First-principles data

formula & symmetry & system & measured & method & remark & result \\
\hline
triclinic silicon sesquitelluride & P1 & - & Si2Te3 (hexagonal, P-31c): band gap = 1.89 eV & HSE06 hybrid DFT & - & calculated min. direct gap 2.14 eV; bandgap calculated with spin–orbit coupling (SOC) 1.89 eV \\
trigonal K₃Mg₃Co₅Te₄O₂₄ & P312 & spin polarization neglected & - & r²SCAN+rVV10 & - & calculated min. direct gap 2.08 eV \\
orthorhombic Au₂(O₂)F₆ & Ibam & - & - & r²SCAN+rVV10 & - & atomic volume 15.5 Å3/atom \\
rhombohedral CsGa₃Te₈Cl₁₂ & R32 & - & - & r²SCAN+rVV10 & - & magnetic moment 0.00 Bohr magnetons per atom \\
tetragonal Pt₈ReO₄(PO₄)(SO₄)₆ & P-4 & - & - & r2SCAN meta-GGA & - & enthalpy of formation -1.06 eV per atom \\
α-copper indium selenide & - & - & volume = 24.29 Å³/atom (diffraction) & r²SCAN+rVV10 & - & atomic volume 24.2 Å3/atom \\
monoclinic MnSc₂HfSe₆ & C2/m & - & - & r²SCAN+rVV10 & - & highest magnetic moment on any atom 4.32 μ_B; μ_0M_s 0.00 T; FM stabilisation energy against the most favourable competing order -12 meV per magnetic atom \\
monoclinic Ni₅B₃ & C2 & - & - & r2SCAN meta-GGA & - & enthalpy of formation -0.28 eV per atom \\
orthorhombic SrInAlO₄ & Pna2₁ & - & - & r2SCAN meta-GGA & - & enthalpy of formation -2.65 eV per atom \\
RuAl2Sn4 & C2 & - & - & r2SCAN meta-GGA & - & atomic volume 25.7 Å3/atom \\
cubic WRe & Fd-3m & (211) facet & - & r2SCAN meta-GGA & - & work function φ 4.56 eV \\
tetragonal Li₂CuNbS₄ & I-4 & (001) facet & - & r2SCAN meta-GGA & may be polar & specific surface energy 0.90 J/m2 \\
trigonal GeV₂S₄ & P-3m1 & (0001) facet & - & r2SCAN meta-GGA & - & specific surface energy 0.60 J/m2 \\
Ti9PbSi2C6 & P63/mcm & - & - & r2SCAN meta-GGA & - & bulk modulus B0 181 GPa \\
monoclinic magnesium scandium sulfide & C2/m & - & - & r2SCAN meta-GGA & - & enthalpy of formation -2.00 eV per atom \\
monoclinic KSbTe₂ & C2/c & - & - & an optimally tuned hybrid with spin-orbit coupling & - & calculated band gap Eg 1.35 eV \\
orthorhombic CaZn₃S₄ & Pmn2₁ & - & - & PET-MAD, harmonic, on a structure that the potential relaxed and DFT didn't & - & wavenumber of the lowest-lying q = 0 optical phonon computed with an ML potential (negative for an unstable mode) 48 cm^-1; highest zone-centre mode wavenumber from an ML force field neglecting LO/TO splitting 368 cm^-1; lowest vibrational wavenumber among modes that double the unit cell (machine-learned force field, negative when imaginary) 24 cm^-1; imaginary soft-mode frequency from an ML potential (most negative value, 0 if none) 0 cm^-1; maximum phonon frequency (machine-learning potential) 379 cm^-1; average phonon frequency from a machine-learning interatomic potential 206 cm^-1 \\
monoclinic GeIrO₄ & P2/c & - & - & r2SCAN meta-GGA & - & atomic volume 9.9 Å3/atom \\
orthorhombic Ti₂Au₅As₂ & Cmcm & - & - & r²SCAN+rVV10 & - & magnetic moment 0.00 Bohr magnetons per atom \\
orthorhombic FeOsO₄ & Cmmm & - & - & HSE06 hybrid DFT & - & calculated min. direct gap 1.24 eV \\
rhombohedral LuFe₂CrO₆ & R3 & (01-12) facet & - & r²SCAN+U & - & specific surface energy 1.37 J/m2 \\
BaGd2O4 & Pnma & - & - & r2SCAN meta-GGA & - & magnetic moment 0.00 Bohr magnetons per atom \\
triclinic ordered InTe₀.₅S₂.₅ & P-1 & - & - & r²SCAN+rVV10 & - & volumetric mass density 4.48 g/cm^3; signed distance to the hull of all other phases (positive above) 25 meV atom⁻¹; cohesive energy of the solid 3.36 eV per atom \\
orthorhombic cobaltous bromide & Pnnm & (211) facet & - & r²SCAN+rVV10 & - & specific surface energy 0.29 J/m2 \\